## Ca6Cu2Au (Immm)
r2SCAN results
mean atomic volume: 28.6 A^3/atom

## HfTiP2 (P6_3mc)
r2SCAN results
mean atomic volume: 16.8 A^3/atom

## SrZn2In2 (I4/mmm)
r2SCAN results
mean atomic volume: 23.6 A^3/atom

## Sr4LaFe4CrO15 (Cm)
r2SCAN+U results
mean atomic volume: 11.7 A^3/atom

## La2Co2In (Immm)
r2SCAN results
mean atomic volume: 23.1 A^3/atom

## Rb2CuAuBr6 (I4/mmm)
r2SCAN+rVV10 results
mean atomic volume: 30.2 A^3/atom

## Ti2Zn5Si (Pbam)
r2SCAN results
mean atomic volume: 14.3 A^3/atom

## Zr2TiRh2In3 (Amm2)
r2SCAN results
mean atomic volume: 19.3 A^3/atom

## PdZn2In (Cmcm)
r2SCAN results
mean atomic volume: 17.0 A^3/atom

## Mn2ZnAl (P4/mmm)
r2SCAN results
mean atomic volume: 14.1 A^3/atom

## Fe2Pd5Au5 (C2/m)
r2SCAN results
mean atomic volume: 15.6 A^3/atom

## Ba2Ag3In4Ge (P-4m2)
r2SCAN results
mean atomic volume: 26.8 A^3/atom

## VMn4Co10Ge5 (R-3m)
r2SCAN results
mean atomic volume: 11.6 A^3/atom

## CaLa4Al5 (P4/mmm)
r2SCAN results
mean atomic volume: 27.3 A^3/atom

## LaMgAg2In2 (P-3m1)
r2SCAN results
mean atomic volume: 23.9 A^3/atom

## Rb(NH3)2Te (C2/c)
r2SCAN+rVV10 results
mean atomic volume: 13.7 A^3/atom

## Ag2TcBr4F2 (P-1)
r2SCAN+rVV10 results
mean atomic volume: 21.7 A^3/atom

## Sc7Mg (I4mm)
r2SCAN results
mean atomic volume: 24.9 A^3/atom

## Y2Cu7Al3 (P2/m)
r2SCAN results
mean atomic volume: 15.4 A^3/atom

## CeAsO4 (I41/amd)
r2SCAN+U results
mean atomic volume: 14.7 A^3/atom
experiment: CeAsO4 (P21/c): volume 13.64 Å³/atom (293 K, diffraction)

## TiPdCuSn (F-43m)
r2SCAN results
mean atomic volume: 15.8 A^3/atom

## Pu2Hf2O5S2 (I4/mmm)
r2SCAN results
mean atomic volume: 17.0 A^3/atom

## Am2Ta2O7 (Fd-3m)
r2SCAN results
mean atomic volume: 13.6 A^3/atom

## LiAc3Fe2O9 (P-3m1)
r2SCAN+U results
mean atomic volume: 12.1 A^3/atom